Within r²SCAN, a (10$\bar{1}$0)-oriented surface of Ba$_{3}$Se$_{2}$Po (space group P$\bar{3}$m1) (4.1 Å thick film) is found to have a calculated smallest direct gap of 1.534 eV.
A 2D form of Zr$_{2}$Sn$_{3}$S$_{7}$Se$_{3}$ (space group Cm) (2-layer-thick film) was studied in HISS, where its calculated smallest direct gap equals 2.121 eV.
A (100)-oriented surface of Pb$_{2}$SeTe (space group Pmn2$_{1}$) (11.4 Å thick film) was studied in HSE, where its calculated smallest direct gap equals 1.233 eV. In experiments on bulk PbSe0.5Te0.5 (alloy, Fm-3m), the band gap is 0.3 eV (300 K, optical gap).
Within HSEsol, a (001)-oriented surface of α-sodium antimony disulfide (5.7 Å thick film) is found to have a calculated smallest direct gap of 1.748 eV. As measured, NaSbS2 (alloy, Fm-3m) has a smallest direct gap of 2.0 eV (film, optical absorption).